{"compound": "SrCuBi", "space_group": "P6_3/mmc", "system": "(10-12) surface plane", "method": "r2SCAN+rVV10", "γ_surf [J/m^2]": 0.81}
{"compound": "Sc2ZnN", "space_group": "P6_3/mmc", "method": "r2SCAN+rVV10", "V/N [Å3/atom]": 15.6}
{"compound": "K2Cu2ThS4", "space_group": "C2/m", "method": "HSE06", "calculated energy band gap [eV]": 1.95, "observed": "band gap 2.17 eV (optical measurement)"}
{"compound": "ZnWO4", "space_group": "P2/c", "method": "r2SCAN+rVV10", "B0 [GPa]": 169, "observed": "bulk modulus 145 GPa (wolframite)"}
{"compound": "Zr4BN2", "space_group": "C2/m", "method": "r2SCAN", "surface energy for the energetically favored orientation and termination [J/m^2]": 1.88, "work function ϕ of the energetically favoured termination of the easiest-to-form crystal face [eV]": 3.34}
{"compound": "Mn2RhPb3", "space_group": "Cmmm", "system": "(001) surface plane, slab: large", "method": "learned potential, on a structure that it relaxed and DFT didn't", "MLIP adsorption energy of O (MLIP-relaxed structure, no DFT relaxation) [eV]": -0.20}
{"compound": "Dy2Ni2Cu", "space_group": "Immm", "method": "r2SCAN", "modulus of rigidity (G) [GPa]": 27, "Young's modulus [GPa]": 76}
{"compound": "AgHgS", "space_group": "C2/m", "method": "HSE06", "calculated minimum direct band gap [eV]": 2.02}